Computed values

PET-OMAD-S (machine-learned potential) run on rock-salt SnSe, uniaxial strain ∥ [110]: -1.2% finished: volume per atom = 26.2 Å^3/atom; vs experiment: unstrained SnSe (Fm-3m): volume = 27.27 Å³/atom (diffraction)
PBEsol run on Pb₅Sn₂S₅Se₂ (R3m) finished: G_VRH = 32.49 GPa, Hill Young's modulus EH = 82.22 GPa, elastic modulus C11 = 99.46 GPa, elastic modulus C12 = 30.06 GPa, elastic modulus C13 = 45.42 GPa, elastic modulus C33 = 84.18 GPa
PBEsol run on Ca₄TeSIBr (P2/m) finished: volume per atom = 27.8 Å^3/atom
PET-OMAD-S (machine-learned potential) run on La2Pd2SiAs (P-6m2) finished: G_VRH = 26.56 GPa, Hill Young's modulus EH = 72.66 GPa, elastic modulus C11 = 153.4 GPa, elastic modulus C12 = 96.73 GPa, elastic modulus C13 = 72.74 GPa, elastic modulus C33 = 89.80 GPa
WC run on Sc₂ZrZn (P4/mmm) finished: calculated band gap Eg = 0.00 eV
PBEsol run on Zn₃V₂O₈ (P1̄) finished: calculated band gap Eg = 2.41 eV; vs experiment: Zn3V2O8 (Cmce): band gap = 2.96 eV (powder, UV-vis absorption edge with integrating sphere)
HSE06+D3(BJ) run on Ga2Se5 (C2/m) finished: hole effective mass (harmonic mean over directions) = 0.349 m_e, G_VRH = 19.77 GPa, Hill Young's modulus EH = 48.03 GPa, VRH Poisson's ratio = 0.215
r2SCAN run on Sc3AlN (Pm-3m) finished: VRH Poisson's ratio = 0.182, longitudinal sound velocity vl (polycrystalline) = 8.405 km s⁻¹, S-wave velocity of the polycrystalline material = 5.238 km s⁻¹, Debye temperature from elastic constants = 666.1 K
r2SCAN run on CuBC₄N₄ (P4̄3m), -2.4% (001) biaxial strain, out-of-plane dimension fixed finished: total energy per atom referenced to zero strain = 8.359 meV atom⁻¹, half-trace of the in-plane stress tensor (compression negative) = -3.784 GPa
LAK run on TiAuIn (F4̄3m) finished: enthalpy of formation = -0.28 eV per atom
HSE06 run on ordered Cs₀.₂₅Rb₀.₂₅K₀.₅Br (P2/m) finished: enthalpy of formation = -1.93 eV per atom
r2SCAN run on Hf₂VW (Fm3̄m), with the lattice vectors of Nb₂VW finished: mean nearest-neighbour (NN) spacing = 2.768 Å, mean Hf-site bond distance (CN = 8) = 2.768 Å